Calculated properties

* PVO4 (space group Cmmm), -2.4% biaxial strain in the (001) plane: PET-OMat-S (machine-learned potential) atomic volume 8.9 Å3/atom [lab value: unstrained PVO4 (Cmcm): volume = 10.65 Å³/atom (diffraction)]
* intermetallic MnFe2Co (space group C2/m), [100] axis strained uniaxially by -3.6%: GGA-PBE cell parameter a 8.218 Å, lattice constant b 4.019 Å, unit cell dimension c 5.760 Å, ρ_calc 8.345 g/cm³, average nearest-neighbor distance ⟨d_NN⟩ 2.389 Å, shortest Mn–neighbor distance in the first coordination shell 2.386 Å